{"formula": "MgZnAl4O8", "sg": "F-43m", "case": "+0.75% (111) biaxial strain", "xc": "CHGNet 0.3.0 (machine-learned potential)", "ΔE vs. the undeformed cell [meV atom⁻¹]": 1.147, "avg. in-plane stress (+ = tension) [GPa]": 2.403}
{"formula": "In2BNAs2", "sg": "P3m1", "case": "at a pressure of 4.5 GPa", "xc": "r2SCAN+rVV10", "D(E) averaged from about 0.2 eV below to about 0.2 eV above EF [states/eV per atom]": 0.239}
{"formula": "NaAlSi", "sg": "P4/nmm", "xc": "WC", "D(E) averaged from about 0.2 eV below to about 0.2 eV above EF [states/eV per atom]": 0.154}
{"formula": "TiTaC2", "sg": "R-3m", "case": "at the lattice parameters of ZrTaC2", "xc": "r²SCAN", "avg. NN distance rNN [angstrom]": 2.288, "mean distance d_avg of the 6 nearest atoms from the Ti site [angstrom]": 2.295}
{"formula": "MnCo6", "sg": "Cmcm", "xc": "vdW-DF-cx", "remark": "doubtful: it includes the strain energy of another functional's geometry", "formation energy per atom [eV atom⁻¹]": 0.23}
{"formula": "ZrTaWC3", "sg": "P-3m1", "case": "under uniaxial strain of -1.6% in the [1-100] direction", "xc": "PET-MAD-S 1.6 (machine-learned potential)", "V/N [Å³/atom]": 11.3}
{"formula": "InSbSe3", "case": "2D form", "xc": "optB86b-vdW", "reciprocal of the direction-averaged inverse hole effective mass [m₀]": 0.390}
{"formula": "ScZnAlC2", "sg": "P-4m2", "xc": "GGA-PBEsol", "reciprocal of the direction-averaged inverse hole effective mass [m₀]": 2.165}
{"formula": "Ba2PbTi3O9", "sg": "P4/mmm", "xc": "MACE-MPA-0+D3(BJ) (machine-learned potential)", "V/N [Å³/atom]": 12.7}
{"formula": "GaAs", "sg": "P63/mmc", "case": "at a pressure of 8 GPa", "xc": "r²SCAN", "Fermi-level density of states [states/eV per atom]": 0.350}
{"formula": "In6P4SbAs", "sg": "Pm", "xc": "LAK", "remark": "doubtful: it includes the strain energy of another functional's geometry", "formation energy per atom [eV atom⁻¹]": -0.39}
{"formula": "tetragonal HfO2", "case": "at a pressure of 5 GPa", "measured": "HfO2 (phase not stated) at ambient pressure: smallest direct gap = 5.9 eV", "xc": "HSE06@PBE", "theoretical minimum direct band gap [eV]": 6.559}
{"formula": "YCu2GaO4", "sg": "P-3m1", "xc": "MACE-MPA-0 (machine-learned potential)", "lowest zone-center optical phonon frequency (negative if imaginary) [cm-1]": 39.38}
{"formula": "HfS2", "case": "sheet", "xc": "PET-OMAD-S (machine-learned potential)", "lowest zone-center optical phonon frequency (negative if imaginary) [cm-1]": 136.7}
{"formula": "Na5AuO2S", "sg": "P4/mmm", "case": "(001) plane strained biaxially by -2.4%, remaining dimensions unchanged", "xc": "PBE0@PBE", "theoretical minimum direct band gap [eV]": 4.273}
{"formula": "Al6Se5S", "sg": "Cm", "xc": "HSE06@PBE", "theoretical minimum direct band gap [eV]": 2.067}
{"formula": "Al5As3Sb2", "sg": "R3m", "xc": "GGA-PBE", "D_calc [g/cm^3]": 3.830, "avg. NN distance rNN [angstrom]": 2.525, "unit-cell parameter a [angstrom]": 4.195, "c [angstrom]": 51.47, "mean distance d_avg of the 4 nearest atoms from the Al site [angstrom]": 2.572}
{"formula": "SnMoO5", "sg": "P21/m", "xc": "HSE06@PBE", "theoretical energy gap [eV]": 4.10}
{"formula": "Co3GeSnS2", "sg": "R-3m", "case": "-1.5% (0001) biaxial strain", "xc": "GGA-PBEsol", "strain perpendicular to the (0001) plane [%]": 1.113}
{"formula": "LaBrCl2", "sg": "Pm", "case": "under uniaxial strain of -1.5% in the [100] direction", "xc": "SevenNet-0 (machine-learned potential)", "ΔE vs. the undeformed cell [meV atom⁻¹]": 0.539, "uniaxial tensile stress (negative in compression) [GPa]": -0.398}
{"formula": "HfZrMo4N6", "sg": "R3", "case": "+1.6% biaxial strain in the (0001) plane", "xc": "revPBE", "theoretical energy gap [eV]": 0.00}
{"formula": "NiAg2Al3", "sg": "P4/mmm", "case": "-0.75% (001) biaxial strain", "xc": "GGA-PBEsol", "theoretical energy gap [eV]": 0.00}
{"formula": "LiFePO4", "sg": "Pnma", "case": "+0.5% uniaxial strain along [100]", "measured": "unstrained LiFePO4 (orthorhombic olivine, Pnma): saturation moment per atom = 0.6286 μB (single crystal, in a saturating field, 5 K, pulsed-field magnetization)", "xc": "BLYP", "remark": "not the ground state", "magnetic moment [μB per atom]": 0.57}
{"formula": "SiGe", "sg": "Ama2", "measured": "Si0.5Ge0.5 (diamond-type random alloy, Fd-3m): highest zone-centre phonon = 490 cm⁻¹ (film, 300 K, Raman scattering)", "xc": "GFN1-xTB (tight binding)", "remark": "without LO-TO splitting", "highest phonon wavenumber at q = 0 (without LO–TO splitting) [cm-1]": 430}